LaAlGe (I41md): theory against experiment

Band gap: calculated: r²SCAN+rVV10 0.00 eV; vdW-DF2 0.00 eV; revPBE+D3(BJ) 0.00 eV; PBE 0.00 eV; r2SCAN 0.00 eV; PBEsol 0.00 eV; optB86b-vdW 0.00 eV; HSE06 0.00 eV; rev-vdW-DF2 0.00 eV; optB88-vdW 0.00 eV; TPSS 0.00 eV; SCAN 0.00 eV; r²SCAN+D3(BJ) 0.00 eV; LDA 0.00 eV | measured: 0 eV (body-centred tetragonal, LaPtSi type, metallic, no gap)
Lattice constant c: calculated: PBE 14.86 Å; LDA 14.61 Å; PBEsol 14.74 Å; r2SCAN 14.76 Å | measured: 14.82 Å (body-centred tetragonal, LaPtSi type); 14.821 Å (tetragonal, ordered alpha-ThSi2 derivative, single crystal, 300 K, powder XRD); 14.828 Å (diffraction)
Highest zone-center phonon (calculated without LO-TO splitting): calculated: PBEsol 358.3 cm⁻¹; r2SCAN 353 cm⁻¹; PET-OMAD-S (machine-learned potential) 344.2 cm⁻¹; PET-OMat-S (machine-learned potential) 343.5 cm⁻¹ | measured: 353 cm⁻¹ (body-centred tetragonal, single crystal, 300 K, polarised Raman)